DFT results

With HSE06, we obtain for BeAs2O6 (P42/mnm) a calculated minimum direct energy gap of 3.52 eV and a bandgap calculated with spin–orbit coupling (SOC) of 3.52 eV.
With HSE06, we obtain for CsVF3 (Pm-3m, #221) a calculated minimum direct energy gap of 5.01 eV, a calculated density of 5.07 g/cm^3 and a signed distance to the hull of all other phases (positive above) of 19 meV/atom.
Calculations on Gd5Ti2TaO14 (P1, #1) with HSE06 yield a calculated minimum direct energy gap of 4.75 eV.
Calculations on CeOCl2 (P6_3/mmc, #194) with HSE06+D3 yield a calculated minimum direct energy gap of 2.69 eV, a bandgap calculated with spin–orbit coupling (SOC) of 2.43 eV, a calculated density of 4.65 g/cm^3 and a signed distance to the hull of all other phases (positive above) of 78 meV/atom.
Calculations on Cs2VSe3 (C2/m) with HSE06 yield a calculated minimum direct energy gap of 2.36 eV and a bandgap calculated with spin–orbit coupling (SOC) of 2.32 eV.
With HSE06, we obtain for LaBN2 (P2_1, #4) a calculated minimum direct energy gap of 2.93 eV.
With HSE06, we obtain for ZnGaGeN3 (P2_1, #4) a calculated minimum direct energy gap of 3.18 eV, a bandgap calculated with spin–orbit coupling (SOC) of 3.18 eV, a calculated density of 6.08 g/cm^3 and a signed distance to the hull of all other phases (positive above) of 3 meV/atom. When ZnGaGeN3 (alloy, P63mc) is measured, the band gap is 3.03 eV (diffuse reflectance).
With HSE06, we obtain for CaInGaO4 (Pnma) a calculated minimum direct energy gap of 4.25 eV and a bandgap calculated with spin–orbit coupling (SOC) of 4.12 eV.
With HSE06, we obtain for carbon (Immm, #71) a calculated minimum direct energy gap of 1.55 eV. In the lab, C (diamond, Fd-3m) shows a smallest direct gap of 7.02 eV (single crystal, 295 K, type IIb, optical).
With HSE06, we obtain for Cd2TaNbO6 (P3, #143) a calculated minimum direct energy gap of 3.22 eV, a bandgap calculated with spin–orbit coupling (SOC) of 2.94 eV and a signed distance to the hull of all other phases (positive above) of 40 meV/atom.
Calculations on NdCrSe3 (Pnma, #62) with HSE06 (remark: 4f levels left out) yield a calculated minimum direct energy gap of 0.63 eV and a bandgap calculated with spin–orbit coupling (SOC) of 0.57 eV.
With HSE06, we obtain for (ClF2)(PF6) (C2/c, #15) a calculated minimum direct energy gap of 5.77 eV.